* chalcopyrite-type LiPN$_{2}$: r2SCANh calculated min. direct gap 6.01 eV, crystallographic density D$_{x}$ 2.97 g/cc, energy above the convex hull of competing phases -215 meV atom⁻¹
* orthorhombic MgIn$_{2}$GeN$_{4}$ in Pmn2$_{1}$: DFT-HSE06 calculated min. direct gap 2.20 eV
* tetragonal Cd$_{3}$ZnSe$_{4}$ in I$\bar{4}$2m: DFT-HSE06 calculated min. direct gap 1.63 eV, calculated band gap with SOC 1.49 eV, crystallographic density D$_{x}$ 5.44 g/cc, energy above the convex hull of competing phases 6 meV atom⁻¹
* andalusite (Al$_{2}$SiO$_{5}$): DFT-HSE06 calculated min. direct gap 6.86 eV, crystallographic density D$_{x}$ 3.15 g/cc, energy above the convex hull of competing phases -3 meV atom⁻¹; vs observed: band gap = 9.2 eV (andalusite, 300 K, normal-incidence specular reflectance), density = 3.16 g/cm³ (andalusite, single crystal)
* trigonal SrMg$_{2}$Sb$_{2}$ in P$\bar{3}$m1: DFT-HSE06 calculated min. direct gap 2.18 eV, calculated band gap with SOC 1.28 eV
* AuAsS in Pca21: DFT-HSE06 calculated min. direct gap 1.18 eV, calculated band gap with SOC 0.86 eV
* tetragonal K$_{2}$BaSnTe$_{4}$ in I$\bar{4}$2m: DFT-HSE06 calculated min. direct gap 1.57 eV, calculated band gap with SOC 1.48 eV
* tetragonal Al$_{2}$SiS in I$\bar{4}$2d: DFT-HSE06 calculated min. direct gap 2.14 eV
* rhombohedral Sr$_{3}$Nb$_{2}$O$_{8}$ in R$\bar{3}$m: DFT-HSE06 calculated min. direct gap 5.89 eV
* triclinic AgNiF$_{6}$ in P$\bar{1}$: DFT-HSE06 calculated min. direct gap 2.17 eV, calculated band gap with SOC 2.14 eV
* α-BiB$_{3}$O$_{6}$: DFT-HSE06 calculated min. direct gap 5.80 eV, crystallographic density D$_{x}$ 4.72 g/cc, energy above the convex hull of competing phases -3 meV atom⁻¹; vs observed: density = 4.8969 g/cm³ (single crystal)
* monoclinic BaGa$_{4}$O$_{7}$ in C2/c: DFT-HSE06 calculated min. direct gap 4.25 eV, crystallographic density D$_{x}$ 4.85 g/cc, energy above the convex hull of competing phases -8 meV atom⁻¹
* orthorhombic RbAs in P2$_{1}$2$_{1}$2$_{1}$: DFT-HSE06 calculated min. direct gap 1.24 eV, crystallographic density D$_{x}$ 3.75 g/cc, energy above the convex hull of competing phases -31 meV atom⁻¹
* trigonal Na$_{3}$LaO$_{3}$ in P$\bar{3}$1m: DFT-HSE06 calculated min. direct gap 4.27 eV, crystallographic density D$_{x}$ 3.86 g/cc, energy above the convex hull of competing phases 134 meV atom⁻¹
* orthorhombic Sn$_{2}$SeS in Pmn2$_{1}$: DFT-HSE06 calculated min. direct gap 1.40 eV
* orthorhombic SrSc$_{2}$S$_{4}$ in Pnma: DFT-HSE06 calculated min. direct gap 2.33 eV
* tetragonal AgBiOS in P4/nmm: DFT-HSE06 calculated min. direct gap 1.78 eV
* monoclinic SrMo$_{2}$O$_{2}$(P$_{2}$O$_{7}$)$_{2}$ in P2$_{1}$/c: DFT-HSE06 calculated min. direct gap 3.20 eV, calculated band gap with SOC 3.20 eV
* monoclinic Mg$_{4}$HgS$_{5}$ in C2/m: DFT-HSE06 calculated min. direct gap 3.46 eV
* cubic Sr$_{4}$Ta$_{6}$O$_{19}$ in I23: DFT-HSE06 calculated min. direct gap 3.81 eV
* orthorhombic Na$_{2}$PdO$_{2}$ in Cmc2$_{1}$: HSE06+D3 calculated min. direct gap 4.02 eV, crystallographic density D$_{x}$ 5.02 g/cc, energy above the convex hull of competing phases -104 meV atom⁻¹; vs observed: Na2PdO2 (orthorhombic): density = 4.6 g/cm³ (X-ray density, X-ray diffraction)
* trigonal BaNi$_{2}$F$_{6}$ in P$\bar{3}$1m: DFT-HSE06 calculated min. direct gap 6.22 eV, calculated band gap with SOC 6.17 eV
* hexagonal BaGa(BO$_{3}$)F$_{2}$ in P6$_{3}$/m: DFT-HSE06 calculated min. direct gap 7.55 eV, calculated band gap with SOC 7.17 eV
* langasite-type Ba$_{3}$Ga$_{3}$NbSi$_{2}$O$_{14}$: DFT-HSE06 calculated min. direct gap 5.36 eV, crystallographic density D$_{x}$ 5.02 g/cc, energy above the convex hull of competing phases -12 meV atom⁻¹
* trigonal GaGeO$_{3}$ in P$\bar{3}$1m: DFT-HSE06 calculated min. direct gap 4.00 eV, calculated band gap with SOC 3.91 eV, crystallographic density D$_{x}$ 5.08 g/cc, energy above the convex hull of competing phases 33 meV atom⁻¹
* orthorhombic Sn$_{4}$Se$_{3}$S in Pmn2$_{1}$: DFT-HSE06 calculated min. direct gap 0.59 eV; vs observed: Sn4Se3S (alloy, Pnma): band gap = 0.94 eV (300 K)
* triclinic ScGeTe$_{4}$ in P$\bar{1}$: HSE06+D3 calculated min. direct gap 0.63 eV, crystallographic density D$_{x}$ 5.89 g/cc, energy above the convex hull of competing phases 59 meV atom⁻¹
* rhombohedral Mg$_{3}$TeO$_{6}$ in R$\bar{3}$: DFT-HSE06 calculated min. direct gap 5.45 eV, crystallographic density D$_{x}$ 4.48 g/cc, energy above the convex hull of competing phases -54 meV atom⁻¹; vs observed: density = 4.45 g/cm³ (single crystal, X-ray density, X-ray diffraction)
* tetragonal Zn$_{2}$SiTe$_{4}$ in I$\bar{4}$: DFT-HSE06 calculated min. direct gap 1.80 eV
* β-SeO2 in Pmc21: HSE06+D3 calculated min. direct gap 5.64 eV, crystallographic density D$_{x}$ 4.37 g/cc, energy above the convex hull of competing phases 7 meV atom⁻¹; vs observed: SeO2 (downeyite, P42/mbc): density = 4.161 g/cm³ (X-ray)
* rhombohedral TeO$_{3}$ in R$\bar{3}$c: DFT-HSE06 calculated min. direct gap 2.95 eV
* PbMn2O6 in P-31m: DFT-HSE06 calculated min. direct gap 2.38 eV, crystallographic density D$_{x}$ 7.24 g/cc, energy above the convex hull of competing phases 10 meV atom⁻¹